Calculated properties

HfRhGe (P-62m)
functional: MACE-MPA-0 (machine-learned potential)
cell volume per atom: 17 Å³ per atom

orthorhombic perovskite CaZrO3, (100)-oriented surface, 8.7 Å thin film
functional: DFT (LDA)
ionization potential (IP): 6.1 eV

CsKY2Cd2N4 (I-42m)
functional: MACE-MPA-0 (machine-learned potential)
E_form: -0.3 eV/atom

Pd (Fm-3m), (001) surface, 13.8 Å film
functional: DFT-PBEsol
remark: doubtful: it includes the strain energy of another functional's geometry
surface energy per unit area: 2.0 J/m²
experimental value: Pd (fcc, Fm-3m): mean surface energy 2.1 J/m²

SiSn (Cm)
functional: DFT-PBEsol
average distance d_avg from Si to the 4 nearest atoms: 2.527 Å

Ni6In2BiSb (Pmm2), manganese incorporated on the nickel sublattice (next to 1 Bi, 2 In, 6 Ni and 2 Sb), 8.33% Mn doping
functional: DFT (LDA)
electronic DOS in a window of about ±0.4 eV centered on the Fermi energy: 0.672 states/eV per atom
spin polarization around the Fermi energy: -8.56 %
total spin magnetic moment of the cell: 3.049 μ_B
maximum spin magnetic moment on a single atom: 2.465 μ_B

NaLuS2 (R-3m), strontium incorporated on the lutetium sublattice, site fraction 1/7
functional: PBE+D3
calculated width of the largest electronic gap close to E_F: 2.432 eV
calculated highest occupied to lowest unoccupied eigenvalue gap: 0.000 eV

MnNbC2 (P6_3/mmc), (10-10)-oriented surface, 9.8 Å thin film
functional: DFT-PBEsol
remark: doubtful
vacuum work function: 4.4 eV

BiSbSeTe2 (R3m), neutral missing bismuth atom, biaxially strained by +2.4% in the (0001) plane, supercell of 35 atoms, pure-element chemical potentials
functional: PBE+D3(BJ)
E_form: 2.7 eV

InAl7N8 (P3m1), Cd substituting for Al (site 1 of 7), 14.3% Cd
functional: DFT-PBEsol
a-axis length: 3.175 Å
c-axis lattice parameter: 21.25 Å
mean distance between the dopant and its 4 nearest neighbours: 2.182 Å
change in average atomic volume: 4.956 %

TiSi (Cmmm), (100)-oriented surface, 10.9 Å thin film
functional: revPBE
remark: doubtful: it includes the strain energy of another functional's geometry
surface energy per unit area: 1.4 J/m²

MnAs2O6 (P-31m)
functional: MACE-MPA-0 (machine-learned potential)
cell volume per atom: 11 Å³ per atom

Cd3S2Se (I-4m2)
functional: DFT-r2SCAN
cell volume per atom: 26 Å³ per atom

PdNiSi2 (P21), (001) surface, 9.3 Å film
functional: DFT-PBEsol
electronic DOS in a window of about ±0.2 eV centered on the Fermi energy: 0.338 states/eV per atom

hexagonal-diamond Ge, neutral vacancy, 48-atom host supercell
functional: DFT-PBEsol
average outward breathing displacement of the defect's nearest neighbours: -0.432 Å
largest displacement of a host atom: 0.490 Å

SnSiGe2 (P3m1)
functional: DFT-PBE
electronic DOS in a window of about ±0.2 eV centered on the Fermi energy: 0.049 states/eV per atom

TaNb3N4 (P-6m2), neutral missing niobium atom (site 2 of 2), 32-atom supercell, elemental reference states
functional: DFT-r2SCAN
E_form: 2.5 eV

OsSbS (P2_1/c), (001)-oriented surface, 8.7 Å thin film
functional: PET-OMAD-S (machine-learned potential)
surface energy per unit area: 1.3 J/m²

BN (Fmm2), sheet, 5 layers
functional: rev-vdW-DF2
calculated smallest valence-to-conduction band gap at the same k-point: 4.381 eV
experimental value: BN (hexagonal (h-BN), P63/mmc): smallest direct gap 6.45 eV (film, doped, 300 K, photocurrent excitation spectroscopy)

LiBi (P4/mmm), (110) surface, 11.8 Å film
functional: DFT-r2SCAN
electronic DOS in a window of about ±0.2 eV centered on the Fermi energy: 0.356 states/eV per atom

Sn3TeSe5, atomically thin sheet
functional: DFT-r2SCAN
remark: doubtful
CBM effective mass: 0.31 m0

Pb3Se2Te (C2/c), (010)-oriented surface, 19.8 Å thin film
functional: PET-OMAD-S (machine-learned potential)
surface energy per unit area: 0.4 J/m²

SrAlGe (P-6m2), (11-20)-oriented surface, 8.6 Å thin film
functional: r2SCAN+SOC
electronic DOS in a window of about ±0.2 eV centered on the Fermi energy: 0.445 states/eV per atom

V2CSi (R-3m), (11-20)-oriented surface, 5.7 Å thin film
functional: DFT-PBE
remark: doubtful: it includes the strain energy of another functional's geometry
surface energy per unit area: 2.3 J/m²

GeSi5C2 (R3m), (11-20)-oriented surface, 8.2 Å thin film
functional: DFT-PBEsol
surface energy per unit area: 0.8 J/m²

FeCoNi (Imm2), (010)-oriented surface, 7.0 Å thin film
functional: DFT (LDA)
magnetic moment: 1.6 μB per atom

FeCoB (Ima2), (010)-oriented surface, 7.6 Å thin film
functional: DFT-PBE
magnetic moment: 1.1 μB per atom

Si2CGe (R3m), (11-20)-oriented surface, 7.1 Å thin film
functional: revPBE+D3(BJ)
remark: doubtful: it includes the strain energy of another functional's geometry
surface energy per unit area: 1.5 J/m²

ZrSSe (P3m1), atomically thin sheet, 3-layer stack
functional: HSE06@PBE
remark: doubtful: differences from other cells or methods may come from unequal k-meshes, smearings or other settings
electron affinity: 4.9 eV

CaMnSi (P4/nmm)
functional: DFT (LDA)
electronic DOS in a window of about ±0.2 eV centered on the Fermi energy: 0.741 states/eV per atom
spin polarization around the Fermi energy: 11.91 %
maximum spin magnetic moment on a single atom: 1.714 μ_B
experimental value: ordered moment 3.3 μB (for Mn, roughly, by neutron diffraction)

TiTaMo2Si8 (C222)
functional: WC
electronic DOS in a window of about ±0.4 eV centered on the Fermi energy: 0.371 states/eV per atom

GaAlNAs (P3m1), (11-20)-oriented surface, 8.8 Å thin film
functional: DFT-PBEsol
ionization potential (IP): 4.6 eV